First-principles data

| Crystal | Space group | System | Theory | Remark | Result | measured |
|---|---|---|---|---|---|---|
| RbI3 | Pnma | Cs substituting for Rb, 1 in 8 | GW (G0W0 from r2SCAN) | - | calculated widest gap near the Fermi level 3.764 eV; calculated gap between filled and empty levels 3.764 eV | - |
| InSeO3F | P21/m | As substituting for O (2-fold site), 1 in 12 | PBEsol+D3 | doubtful | calculated widest gap near the Fermi level 0.824 eV | - |
| cesium potassium yttrium iodide CsK2YI6 | R3 | neutral antisite cesium on the potassium sublattice (site 1 of 2), 30 atoms per supercell | CAM-B3LYP | - | calculated widest gap near the Fermi level 7.460 eV; calculated gap between filled and empty levels 7.460 eV | - |
| Ba3W2O9 | R-3m | Sr substituting for Ba (site 1 of 2), 1 in 12 | HSE06 hybrid DFT | - | calculated widest gap near the Fermi level 4.207 eV; calculated gap between filled and empty levels 4.207 eV | - |
| LiTaO3 | P-1 | N substituting for O (site 2 of 3), 1 in 18 | HSE06 hybrid DFT | - | calculated widest gap near the Fermi level 2.836 eV; calculated gap between filled and empty levels 2.413 eV; net spin moment of the cell 1 μB; largest spin moment on one atom 0.667 μB | undoped LiTaO3 (near-stoichiometric ferroelectric LiTaO3, R3c): optical gap 4.7 eV (UV-visible-NIR absorption) |
| calcium vanadium oxide Ca3V2O8 | C2/m | - | DD-RSH-CAM | - | calculated widest gap near the Fermi level 7.001 eV; calculated gap between filled and empty levels 7.001 eV | Ca3V2O8 (R3c): band gap 3.55 eV (powder, UV-vis diffuse reflectance) |
| gold silver fluoride AuAgF6 | R-3 | - | HSE06 hybrid DFT | - | calculated widest gap near the Fermi level 0.643 eV; calculated gap between filled and empty levels 0.643 eV | - |
| Mg2PN3 | Cmc21 | - | r2SCAN meta-GGA | - | calculated widest gap near the Fermi level 4.299 eV; calculated gap between filled and empty levels 4.299 eV | band gap 5.3 eV (powder, N K-edge X-ray emission and absorption spectroscopy) |
| double perovskite K2LiAlH6 | - | sodium substituting for lithium, sublattice concentration 1/4 | HSE06 hybrid DFT | - | calculated widest gap near the Fermi level 3.451 eV; calculated gap between filled and empty levels 3.451 eV | - |
| HgZnSSe | P2221 | aluminum substituting for mercury, sublattice concentration 1/8 | HSE06 hybrid DFT | - | calculated widest gap near the Fermi level 1.200 eV; calculated gap between filled and empty levels 0.000 eV | - |
| Cd4ZnSeTe4 | I-4m2 | indium substituting for cadmium (next to 4 Te), sublattice concentration 1/20 | HSE06 hybrid DFT | - | calculated widest gap near the Fermi level 1.291 eV; calculated gap between filled and empty levels 0.000 eV | - |
| InGa3Se3S | - | two-dimensional structure | HSE06 hybrid DFT | - | calculated widest gap near the Fermi level 2.631 eV; calculated gap between filled and empty levels 2.631 eV | - |
| ZrGeO4 | I41/a | - | DD-r2SCANH | - | calculated widest gap near the Fermi level 6.738 eV; calculated gap between filled and empty levels 6.738 eV | - |
| BaO6Br2 | C2/c | neutral O vacancy (site 1 of 3), 36-atom cell | HSE06 hybrid DFT | - | calculated widest gap near the Fermi level 4.217 eV; calculated gap between filled and empty levels 4.217 eV | - |
| ordered HfS0.5Se1.5 | - | arsenic substituting for sulfur in a sheet, 12.5% As-doped | HSE06 hybrid DFT | - | calculated widest gap near the Fermi level 1.233 eV; calculated gap between filled and empty levels 0.000 eV | - |
| Sr2HgO2Br2 | C2/m | - | HSE06 hybrid DFT | - | calculated widest gap near the Fermi level 4.570 eV; calculated gap between filled and empty levels 4.570 eV | - |
| indium aluminum antimonide InAl5Sb6 | Pm | neutral antimony monovacancy (site 6 of 6), 48 atoms per supercell | r2SCAN meta-GGA | - | calculated widest gap near the Fermi level 0.227 eV; calculated gap between filled and empty levels 0.227 eV | - |
| francium lutetium fluoride Fr3LuF6 | I4/m | neutral fluorine monovacancy (4-fold site), 30 atoms per supercell | r2SCANh | - | calculated widest gap near the Fermi level 4.998 eV; calculated gap between filled and empty levels 0.898 eV; net spin moment of the cell 1 μB; largest spin moment on one atom 0.038 μB | - |
| lanthanum gallium selenide LaGaSe2 | Pmn21 | neutral lanthanum monovacancy, 32 atoms per supercell | HSE06 hybrid DFT | - | calculated widest gap near the Fermi level 1.060 eV; calculated gap between filled and empty levels 0.000 eV | - |
| yttrium scandium indium nitride Y3Sc2InN6 | P2/m | - | HSE06 hybrid DFT | - | calculated widest gap near the Fermi level 1.459 eV; calculated gap between filled and empty levels 1.459 eV | - |
| Mg2AgInSe4 | I-42m | Au substituting for Mg, 6.25% Au | HSE06 hybrid DFT | - | calculated widest gap near the Fermi level 1.192 eV; net spin moment of the cell 1 μB; largest spin moment on one atom 0.239 μB | - |
| LaSF | P63/mmc | neutral fluorine monovacancy, 24 atoms per supercell | HSE06 hybrid DFT | doubtful: the moment doesn't fit the electron count, so bands are partly filled on this k-mesh | calculated widest gap near the Fermi level 2.285 eV; calculated gap between filled and empty levels 0.000 eV; net spin moment of the cell 0.750 μB; largest spin moment on one atom 0.040 μB | undoped LaSF (P4/nmm): band gap 2.71 eV (powder, diffuse reflectance) |
| wurtz-stannite Cu2ZnSiS4 | - | - | CAM-B3LYP | - | calculated widest gap near the Fermi level 5.510 eV; calculated gap between filled and empty levels 5.510 eV | band gap 3.25 eV (orthorhombic, wurtzite-derived) |
| ordered Ga0.75Al0.25Sb | C2221 | - | HSE06 hybrid DFT | - | calculated widest gap near the Fermi level 1.016 eV; calculated gap between filled and empty levels 1.016 eV | - |